Computed values

HfMn4 [#87] | r2SCAN | volume: 16 Å³/atom
LiZn2ScS4 [#164] | derived from r2SCAN and from the RPA on formation and cohesion (on r2SCAN's orbitals) | heat of formation per volume by the RPA: 12.47 kJ/cm³
Gd3In5O12 [#187] | r2SCAN (remark: the magnetic order is undecided) | largest atomic moment: 6.75 μB | magnetisation: 0.84 T | lead of parallel spins over the best other order: 0.0 meV per magnetic atom
Ba2ZrMoO6 [#139], u: 2.7, j: 0.32, bands: r2scan, kelvin: 600 | r2SCAN+DMFT on the frontier bands at 600 K with U = 2.7 eV and J = 0.32 eV, paramagnetic | paramagnet's lasting local moment along one axis by DMFT on the frontier bands: 1.9 μB
SrCa2LaMnFeNb2O12 [#9] | r2SCANh (remark: the magnetic order is undecided) | largest atomic moment: 4.02 μB
NaNi3O6 [#8] | r2SCAN+U+rVV10 | shear modulus: 39 GPa | Young's modulus: 100 GPa
Gd2PdAuSe5 [#115] | r2SCAN+rVV10 | volume: 24 Å³/atom
MnGe [#194] | r2SCAN | bulk modulus: 94 GPa; vs lab value: MnGe (cubic B20, P213): bulk modulus = 106 GPa (powder, neutron diffraction under pressure)
In3O4 [#1] | r2SCAN | net moment: 0.0 μB/atom
Fe9Sn [#87] | r2SCAN | density: 8.18 g/cm³ | energy above competing phases: 46 meV/atom | cohesive energy: 4.48 eV/atom | states at Fermi level: 0.48 per eV per atom
GaSi5 [#187] | r2SCAN | volume: 20 Å³/atom
AlVO2(BO3) [#2] | r2SCAN+U (remark: the magnetic order is undecided) | net moment: 0.0 μB/atom